Simulation summary

According to DFT-r2SCAN, trigonal SiS2 (space group P3_221) has a static permittivity of 8.

According to r²SCAN+D3(BJ), rhombohedral KTlO (space group R-3m) has a theoretical smallest direct gap of 1.977 eV.

According to DFT-r2SCAN, Ru2Ir2Co (space group Immm) has a volume of 13 Å³ per atom.

According to DFT-PBEsol, tetragonal SrMgO2 (space group I4_1/amd) has a mean electronic relative permittivity of 3.796, a long-wavelength refractive index (mean over directions) of 1.948 and a birefringence (extraordinary less ordinary index) of -0.054.

According to r²SCAN+D3(BJ)-ATM, monoclinic La2Y3Ta2O12 (space group C2/m) has an energy of mixing from La5Ta2O12 and Y5Ta2O12 in the C2/m structure of 24.90 meV/atom.

At the DFT-r2SCAN level, BeCd3Se2Te2 (space group Cmm2) shows an energy of formation of -0.6 eV per atom.

According to HISS, tetragonal In3GaP4 (space group P-4m2) has a theoretical smallest direct gap of 1.923 eV. Experiment gives In0.75Ga0.25P (P63mc) a band gap of 1.6 eV (nanostructure, 10 K, photoluminescence assigned to band-to-band emission).

According to rVV10, tetragonal Hf3Te2 (space group I4/mmm) (+1.5% uniaxial deformation along [100]) has a volume of 26 Å³ per atom.

According to DFT-PBEsol, triclinic Ca2V2O7 (space group P-1) ((001)-plane biaxial strain: +1%) has an energy relative to the unstrained cell of 1.339 meV/atom and a mean in-plane stress, positive in tension of 1.627 GPa.

At the sX-LDA level, tetragonal AlAs (space group P4_2/mnm) shows a theoretical smallest direct gap of 1.933 eV. In the lab, AlAs (zincblende, F-43m) shows a smallest direct gap of 3.03 eV (300 K, excitonic gap, photoluminescence).

According to DFT-PBEsol, rhombohedral Ba3Sc4O9 (space group R-3m) (lattice parameters set to Ba3Lu4O9 values) (remark: without LO-TO splitting) has a top optical phonon of 612 cm⁻¹.

At the PET-OMat-S (machine-learned potential) level, tetragonal CuAg2SnSe4 (space group I-4) shows an elastic constant C44 of 16.47 GPa, a Poisson's ratio (Hill average) of 0.385, a longitudinal speed of sound in a polycrystal of 3.460 km/s, a transverse speed of sound in a polycrystal of 1.496 km/s and an elastic Debye temperature of 169.5 K.

At the PET-MAD-S 1.6 (machine-learned potential) level, trigonal InGa2AlSb4 (space group P3m1) shows a shear modulus (Hill average) of 26.23 GPa, a Young's modulus (Hill average) of 66.39 GPa, an elastic constant C11 of 85.42 GPa, an elastic constant C12 of 31.46 GPa, an elastic constant C13 of 22.77 GPa and an elastic constant C33 of 100.5 GPa.

According to HSE06+D3(BJ), monoclinic GaBiS (space group C2/m) has a volume of 25 Å³ per atom.

According to r²SCAN+SOC, monoclinic La2Al2TeSe3 (space group Pm) has a hole mass (harmonic mean over directions) of 0.325 m_e.

According to HISS, 8H-ZnS (space group P63mc) (-3.6% biaxial strain in the (10-10) plane) (remark: without LO-TO splitting) has a top optical phonon of 373 cm⁻¹. Measurements on unstrained ZnS (F-43m) find a highest zone-centre phonon of 278 cm⁻¹ (at 16 K, by Raman scattering).

At the TPSS level, rhombohedral Sc2GeS (space group R-3m) shows a density of states within about 0.2 eV of the Fermi level of 0.284 states/eV per atom and a mean Fermi velocity of 4.595 10⁵ m/s.

At the DFT-PBEsol level, orthorhombic Pb2AlTaO6 (space group Pmm2) (remark: without LO-TO splitting) shows a top optical phonon of 731 cm⁻¹.

At the DFT-HSE06 level, In3AlAsSb3 (space group R3m) shows an energy of formation of -0.3 eV per atom.

According to r²SCAN+D3(BJ), TiSn2S6 (space group C2/m) has a hole mass (harmonic mean over directions) of 0.707 m_e.

At the PET-MAD-S 1.6 (machine-learned potential) level, monoclinic YSc3Al4Ge4 (space group Cm) shows a transverse speed of sound in a polycrystal of 3.423 km/s and an elastic Debye temperature of 427.6 K.

According to BLYP, Heusler TaNi2Al has a density of states within about 0.2 eV of the Fermi level of 0.605 states/eV per atom and a mean Fermi velocity of 3.611 10⁵ m/s.

At the DFT-r2SCAN level, cubic MgTaCu4 (space group F-43m) shows a volume of 14 Å³ per atom.

According to DFT-r2SCAN, monoclinic Ga3AlN3As (space group Pm) ((001)-plane biaxial strain: -2.4%) has a longest distance from As to its first shell of neighbours of 2.322 Å and a strain normal to the (001) plane of 1.966 %.

At the DFT-r2SCAN level, tetragonal CaLa2GeN (space group P4/mmm) (lattice parameters set to CaLa2SnN values) (remark: without LO-TO splitting) shows a top optical phonon of 289 cm⁻¹.

According to DFT-PBEsol, rhombohedral BaMg2Cu (space group R3m) has a lowest optical phonon at the zone centre (negative if imaginary) of 70.92 cm⁻¹, a resistivity from phonons at 300 K (in the basal plane) of 23.63 μΩ cm, a resistivity from phonons at 300 K (along c) of 65.88 μΩ cm, an electron-phonon coupling constant λ of 0.491 and an electrons' mean free path at 300 K of 5.466 nm.

At the DFT-PBEsol level, tetragonal MgHgSi2Sb4 (space group I-4) (remark: doubtful: the gap is so narrow that the bands may be inverted) shows a hole mass (harmonic mean over directions) of 0.062 m_e.

At the rigid-ion Morse (force field) level, rhombohedral CaZn3O4 (space group R-3m) shows a lowest optical phonon at the zone centre (negative if imaginary) of 103.7 cm⁻¹.

According to DFT-PBEsol, orthorhombic TiW2NbC4 (space group Pmm2) has a bulk modulus of 343 GPa.

According to PBEsol+SOC, BaRhCoP2 (space group I-4m2) (on the lattice of BaRhCoAs2) has a theoretical band gap of 0.0 eV.

According to DFT-r2SCAN, tetragonal Ga2SSe2 (space group I4_1md) (remark: doubtful: two programs disagree under PBEsol) has a mean distance to the nearest neighbour of 2.306 Å.

According to DFT-r2SCAN, Sn2C3Si3 (space group R3m) has a lowest optical phonon at the zone centre (negative if imaginary) of -331.4 cm⁻¹.